DFT-HSE06 gives tetragonal HgP₂Sr₂ [I4/mmm] an average volume per atom of 31 Å³/atom.
TM predicts that monoclinic lithium platinate [C2/m] (remark: doubtful: the cell isn't fully relaxed) has an average volume per atom of 9 Å³/atom.
MACE-MPA-0 (machine-learned potential) gives rhombohedral MgS₃Zn₂ [R3m] an average volume per atom of 21 Å³/atom.
DFT-PBEsol predicts that IrCu8 [I4/mmm] (-0.75% uniaxial strain along [110]) has an average volume per atom of 12 Å³/atom.
DFT-HSE06 predicts that WInO4 [P21/c] has an average volume per atom of 12 Å³/atom.
DFT-r2SCAN gives rhombohedral CaSe₂Sn [R3̄m] an average volume per atom of 27 Å³/atom.
optB86b-vdW predicts that hexagonal MoN₈W₃ [P6̄m2] has an average volume per atom of 10 Å³/atom.
DFT (LDA) gives 1T-niobium(IV) selenide an average volume per atom of 20 Å³/atom. When NbSe2 (P-6m2) is measured, the volume is 21.56 Å³/atom (diffraction).